Computed values

Cs2RbFeF6 (space group No. 225)
functional: vdW-DF2
largest spin moment on one atom: 4.135 μB

Y8BTe4S3 (space group No. 166), C-on-S substitution, on 1 of 6 sublattice sites
functional: r2SCAN+SOC
remark: doubtful: it includes the strain energy of another functional's geometry
substitution energy: 3.2 eV

Sc4In2O (space group No. 139)
functional: HSE
theoretical band gap: 0.0 eV

FePdSb4 (space group No. 14), (010) face, 12.7 Å thin film
functional: r2SCAN+rVV10
density of states within about 0.2 eV of the Fermi level: 0.375 states/eV per atom

Pd3Al (space group I4/mcm), Pb substituting for Al, 1 in 8
functional: TM
density of states within about 0.4 eV of the Fermi level: 0.576 states/eV per atom

La2SnO, (001) film, about 9 Å thick (on the ordered crystal's own axes), with Y for the outermost La
functional: MGGAC
density of states within about 0.2 eV of the Fermi level: 0.215 states/eV per atom

TiTaCu2Ge4 (space group No. 99), neutral vacancy on the Ge sublattice (next to 4 Ge, 2 Ta and 2 Ti), 32-atom supercell, elemental reference states
functional: PET-MAD-S 1.6 (machine-learned potential)
formation energy: 0.8 eV

akimotoite (magnesium metasilicate) (space group No. 148), Ru-on-Mg substitution, on 1 of 14 sublattice sites
functional: HSE
lattice constant a: 4.722 Å
lattice constant c: 13.63 Å
mean distance from the doped site to its 6 nearest neighbours: 2.106 Å
change in volume per atom: 0.447 %

CsNaTiO3 (space group Cmcm), Br substituting for O (6-fold site), 1 in 24
functional: HSE
theoretical widest gap near the Fermi level: 2.603 eV
theoretical gap between filled and empty levels: 2.351 eV
net spin moment of the cell: 1 μB
largest spin moment on one atom: 0.620 μB

Zr2TiGeO8 (space group No. 21), neutral Ti self-interstitial, supercell size: 48 atoms
functional: mBEEF
net spin moment of the cell: 2 μB
largest spin moment on one atom: 0.488 μB

HfTi3C2 (space group P-3m1), neutral Ti vacancy, 36-atom cell, from the pure elements
functional: PET-MAD-S 1.6 (machine-learned potential)
formation energy: 4.6 eV

BaSbAsO6 (space group No. 149), (11-20) face, 7.7 Å thin film
functional: DFT-LDA
remark: doubtful: it includes the strain energy of another functional's geometry
surface energy: 1.2 J/m²

CaTa4O11 (space group No. 182)
functional: r²SCAN
formation energy: -3.2 eV per atom

Li2O (lithium oxide) (space group No. 136)
functional: sX-LDA
theoretical band gap: 4.9 eV
experimental value: Li2O (Fm-3m): band gap 8.0 eV (single crystal)

HfNi2Si2 (space group I4/mmm), La substituting for Hf, 1 in 5
functional: HSE
substitution energy: 0.6 eV

Ga4PAs3 (space group No. 156), neutral P-on-Ga antisite (site 6 of 8), supercell size: 48 atoms
functional: HSE
theoretical widest gap near the Fermi level: 0.324 eV
theoretical gap between filled and empty levels: 0.324 eV
net spin moment of the cell: 0.000 μB
largest spin moment on one atom: 0.000 μB
experimental value: Ga4PAs3 (alloy, F-43m): band gap 1.72 eV (film, photoluminescence)